Computed values

trigonal SnSi$_{3}$CGe$_{3}$ [#156] by rSCAN (remark: doubtful: it includes the strain energy of another functional's geometry) -> formation energy 0.23 eV/atom
monoclinic TiSn$_{2}$PtS$_{8}$ [#8] by r2SCAN+rVV10 -> formation energy -0.79 eV/atom
monoclinic Mg$_{2}$Ni$_{10}$As$_{3}$P [#5], (010)-plane biaxial strain: +3%, cell clamped out of plane by DFT-r2SCAN -> density of states within about 0.4 eV of the Fermi energy 0.637 states/eV per atom, strain energy 23.63 meV atom⁻¹, average in-plane stress (tensile positive) 9.071 GPa
AgInSTe [R3m] by TASK (remark: doubtful) -> ⟨v$_{F}$⟩ 2.814 10⁵ m/s
rhombohedral BeCd$_{6}$Te$_{7}$ [#146] by optPBE-vdW -> CBM effective mass 0.07 mₑ
CF5NS2 [P-1] by HSE06+D3 -> CBM effective mass 4.48 mₑ
monoclinic Bi$_{2}$Sb$_{2}$Se$_{3}$Te$_{3}$ [#10] by rVV10 (remark: without LO-TO splitting) -> highest Γ-point phonon frequency 163 cm^-1
trigonal In$_{2}$AgAu$_{3}$Sn$_{3}$ [#156] by PET-OMat-S (machine-learned potential) -> volume per atom 24.5 A^3/atom
BaSrNH [P63mc], on the lattice of BaCaNH by DFT-r2SCAN -> calculated VBM–CBM gap 1.54 eV
B2 NiMn by DFT-PBEsol -> volume per atom 11.8 A^3/atom; vs experiment: volume 13.23 Å³/atom (diffraction)
rhombohedral In$_{2}$Ga$_{2}$AsSb$_{3}$ [#166], -2.25% axial strain along [0001] at fixed cross-section by DFT-HSE06 (remark: doubtful) -> density of states within about 0.2 eV of the Fermi energy 0.432 states/eV per atom
hexagonal Zr$_{4}$C$_{2}$TeSe [#187] by DFT-r2SCAN -> formation energy -1.25 eV/atom
tetragonal U$_{2}$Cu$_{4}$P$_{5}$ [#139] by DFT-r2SCAN (remark: doubtful) -> volume per atom 15.8 A^3/atom
tetragonal Fe$_{4}$IrCoSi$_{2}$ [#115] by DFT-HSE06 -> density of states within about 0.2 eV of the Fermi energy 0.198 states/eV per atom, near-E$_{F}$ spin polarization 48.65 %, highest spin moment of any atom 3.196 μ_B
orthorhombic Zr$_{2}$NbRh$_{2}$ [#71], lattice fixed to that of Zr$_{2}$NbCo$_{2}$ by PET-OMat-S (machine-learned potential) -> isotropic shear modulus μ (Hill approximation) 41.79 GPa, Hill-averaged Young's modulus 118.8 GPa, Voigt-Reuss-Hill Poisson ratio ν$_{VRH}$ 0.421, polycrystalline longitudinal elastic wave velocity v$_{l}$ 5.735 km s⁻¹, speed of sound (shear waves, polycrystal) 2.117 km s⁻¹, elastic Debye temperature θ$_{D}$ 277.5 K
MnPt4Ni4 [I4/mmm] by DFT-PBEsol -> formation energy -0.11 eV/atom
monoclinic ScInAl$_{2}$N$_{4}$ [#12] by DFT-r2SCAN -> lattice constant a 10.22 Å, b-axis length 3.063 Å, c-axis lattice parameter 5.260 Å, calculated density 5.524 g/cm^3, average nearest-neighbor distance 2.110 Å, lattice angle β of the conventional cell 99.81 °
hexagonal WMoN$_{2}$ [#187] by r2SCAN+D3(BJ) -> calculated VBM–CBM gap 0.00 eV
tetragonal TiFe$_{2}$In [#123], up-up-down-down spin configuration by TM -> density of states within about 0.4 eV of the Fermi energy 0.921 states/eV per atom, highest spin moment of any atom 0.616 μ_B
monoclinic Ti$_{4}$S$_{5}$Te$_{3}$ [#6] by vdW-DF-C09 -> density of states within about 0.4 eV of the Fermi energy 0.410 states/eV per atom
rhombohedral ZnSiCl$_{6}$ [#148] by DFT-PBEsol -> formation energy -1.02 eV/atom
C15 ZrCo$_{2}$ by r2SCAN+rVV10 -> volume per atom 13.2 A^3/atom; vs experiment: volume 13.89 Å³/atom (diffraction)
monoclinic Ga$_{5}$P$_{3}$As$_{2}$ [#5], applied [010]–[001] shear of +3.38% by M05-2X (remark: doubtful: the k-points may have missed a band edge, or a crossing of bands) -> calculated VBM–CBM gap 3.86 eV; vs experiment: unstrained GaAs0.4P0.6 (alloy, F-43m): band gap 2.1 eV (300 K)
trigonal CdZn$_{5}$Se$_{4}$Te$_{2}$ [#157] by SevenNet-l3i5 (machine-learned potential) -> elastic stiffness coefficient c$_{44}$ 15.39 GPa, Voigt-Reuss-Hill Poisson ratio ν$_{VRH}$ 0.337, polycrystalline longitudinal elastic wave velocity v$_{l}$ 3.757 km s⁻¹, speed of sound (shear waves, polycrystal) 1.864 km s⁻¹, elastic Debye temperature θ$_{D}$ 208.6 K
hexagonal ScMnGe [#189] by SevenNet-l3i5 (machine-learned potential) -> isotropic shear modulus μ (Hill approximation) 39.15 GPa, Hill-averaged Young's modulus 103.9 GPa, elastic stiffness coefficient c$_{11}$ 140.9 GPa, elastic stiffness coefficient c$_{12}$ 67.05 GPa, elastic stiffness coefficient c$_{13}$ 86.92 GPa, elastic stiffness coefficient c$_{33}$ 143.7 GPa
OsSn2 [I4/mcm], +3% uniaxial strain along [100] by PET-MAD-S 1.6 (machine-learned potential) -> strain energy 8.895 meV atom⁻¹, tension-positive uniaxial stress 4.889 GPa
La5P4S [Immm] by DFT-PBEsol -> bulk modulus B 81 GPa
triclinic C$_{18}$H$_{10}$Cl$_{2}$O$_{2}$S$_{2}$ [#2], at a pressure of 1 GPa by r2SCANh -> calculated lowest direct bandgap 1.953 eV; vs experiment: C18H10Cl2O2S2 (P-1) at ambient pressure: optical gap 2.08 eV (295 K, optical spectroscopy)
orthorhombic Cs$_{4}$TlAs$_{3}$ [#25] by DFT-r2SCAN -> density of states within about 0.2 eV of the Fermi energy 0.372 states/eV per atom
triclinic BaSrAu$_{2}$O$_{8}$ [#1] by DFT-HSE06 -> calculated VBM–CBM gap 1.88 eV
trigonal Pb$_{3}$Zn$_{5}$S$_{8}$ [#156] by PET-OMat-S (machine-learned potential) -> volume per atom 25.0 A^3/atom
Ni2FeCo [I-4m2] by MEAM (force field) -> bulk modulus B 193 GPa